Simulation summary

calcite-type vanadium borate, +2.4% (0001) biaxial strain / PBEsol / volume 9.0 Å^3/atom [experimental value: unstrained VBO3 (R-3c): volume = 8.64 Å³/atom (diffraction)]
Sn2BiNbO6 (Amm2) / AM05 / volume 17.0 Å^3/atom
Zr-Al-Sn compound ZrAl2Sn (Pmm2), ε_[100] = +2%, uniaxial / PET-OMat-S (machine-learned potential) / volume 20.6 Å^3/atom
PtGe2 (platinum digermanide) (Pnnm) / r2SCAN / volume 17.7 Å^3/atom [experimental value: volume = 17.39 Å³/atom (diffraction)]
GaAlO3 (Pm-3m) / AM05 / volume 9.6 Å^3/atom
HfZrSO (P3m1) / SevenNet-0 (machine-learned potential) / volume 14.9 Å^3/atom
CaRuO3 (calcium ruthenium trioxide) (I4/mcm) / SevenNet-0 (machine-learned potential) / volume 11.8 Å^3/atom [experimental value: CaRuO3 (Pnma): volume = 11.29 Å³/atom (diffraction)]
Ti-Ru-Bi compound TiRuBi (P-62m), under an applied pressure of 2 GPa / PET-MAD-S 1.6 (machine-learned potential) / volume 18.5 Å^3/atom
GaSb (R-3m), at 2 GPa / PET-MAD-S 1.6 (machine-learned potential) / volume 28.0 Å^3/atom
barium strontium oxide (Ba2SrO3) (P-3m1), under an applied pressure of 3 GPa / SevenNet-l3i5 (machine-learned potential) / volume 19.8 Å^3/atom
Ta2Nb2WGe5 (R-3m) / PBEsol / volume 17.3 Å^3/atom
Ge4SnSiN8 (R3m), +0.5% (0001) biaxial strain / r2SCAN / volume 10.2 Å^3/atom